{"compound": "monoclinic GeSi₄", "space_group": "C2/m", "system": "uniaxial ε_[010] = +3%, ε_⊥ = 0", "method": "DFT-PBE", "electron effective mass [mₑ]": 0.31}
{"compound": "rhombohedral Pb₆ZnSe₇", "space_group": "R3̄m", "method": "MACE-MPA-0 (machine-learned potential)", "formation enthalpy [eV per atom]": -0.53}
{"compound": "tetragonal CdHgZn₂Te₄", "space_group": "I4̄", "system": "+1.5% [110] uniaxial strain", "method": "DFT-PBEsol", "cell volume per atom [Å³/atom]": 31.1}
{"compound": "monoclinic Sc₅InN₆", "space_group": "P2/m", "system": "uniaxial ε_[010] = +2%, ε_⊥ = 0", "method": "MACE-MPA-0 (machine-learned potential)", "lowest ω_opt(Γ) (< 0 if imaginary) [cm⁻¹]": 112.9}
{"compound": "cubic Ge₅SiN₈", "space_group": "F4̄3m", "method": "DFT-PBE", "cell volume per atom [Å³/atom]": 9.9}
{"compound": "cubic Na₃SbSe₄", "space_group": "I4̄3m", "system": "(001)-plane biaxial strain: -1%", "method": "DFT-PBEsol", "lowest ω_opt(Γ) (< 0 if imaginary) [cm⁻¹]": 58.84}
{"compound": "trigonal Bi₃Te₂Se", "space_group": "P3̄m1", "method": "PBE+D4", "cell volume per atom [Å³/atom]": 32.4}
{"compound": "monoclinic SnZn₃O₄", "space_group": "Cm", "method": "DFT-PBEsol", "computed smallest direct gap [eV]": 1.474}
{"compound": "KMnO2", "space_group": "I-42d", "method": "PET-OMat-S (machine-learned potential)", "remark": "without LO-TO splitting", "top zone-centre optical mode [cm⁻¹]": 497}
{"compound": "SrMn3Pt4O12", "space_group": "Im-3", "method": "PBE+U", "formation enthalpy [eV per atom]": -1.48}
{"compound": "tetragonal K₂TaNbO₆", "space_group": "P4/mmm", "system": "(110)-plane biaxial strain: -0.5%", "method": "PET-MAD-S 1.6 (machine-learned potential)", "lowest ω_opt(Γ) (< 0 if imaginary) [cm⁻¹]": -183.9}
{"compound": "InGa5Te5Se", "system": "sheet, +1.5% biaxial strain in its plane", "method": "DFT-PBE", "strain energy E_s [meV/atom]": 2.578, "mean in-plane stress (σ_xx + σ_yy)/2 (negative in compression) [N/m]": 0.726}
{"compound": "ZnWO4", "space_group": "P2/c", "method": "DFT-PBE", "crystal density [g/cm³]": 7.580, "average nearest-neighbor distance [Å]": 1.893, "lattice constant a [Å]": 4.738, "unit cell dimension b [Å]": 5.818, "cell length c [Å]": 4.979, "lattice angle β of the conventional cell [°]": 90.87, "measured": "density = 7.872 g/cm³ (sanmartinite (wolframite type), 298 K, X-ray density, X-ray diffraction), a = 4.699, b = 5.729, c = 4.937 Å (single crystal, 293 K, single-crystal X-ray diffraction, on the paper's own axes)"}
{"compound": "orthorhombic Sn₂GeSiO₈", "space_group": "Cmmm", "method": "DFT-PBEsol", "hole conductivity effective mass (directional harmonic mean) [mₑ]": 1.362}
{"compound": "trigonal Hf₂TiO₆", "space_group": "P3̄m1", "system": "at p = 20 GPa", "method": "DFT-PBEsol", "computed smallest direct gap [eV]": 2.151}
{"compound": "tetragonal HfTiO₄", "space_group": "P4̄m2", "system": "lattice fixed to that of HfSnO₄", "method": "DFT-PBE", "computed band gap E_g [eV]": 2.15, "measured": "HfTiO4 (orthorhombic, Pbcn): optical gap = 3.42 eV (film, annealed, indirect allowed transition, XPS Hf:Ti 0.38:0.62, optical absorption)"}